According to r2SCAN meta-GGA, bcc Fe (under uniaxial strain of -3.6% in the [001] direction) has a mean atomic volume of 12 Å³ per atom. In experiments on unstrained Fe (Im-3m), the volume is 11.78 Å³/atom (298 K, diffraction).

According to rVV10, AuSb2GaTe5 [#164] (ordered, space group P-3m1, 0% unlike pairs) has a mean atomic volume of 30 Å³ per atom.

According to PBE+U, Cs3Mn2O2F7 [C2/c] has a mean atomic volume of 20 Å³ per atom.

According to DFT (PBEsol), Ti3Hf3C4 [#156] has a mean atomic volume of 13 Å³ per atom.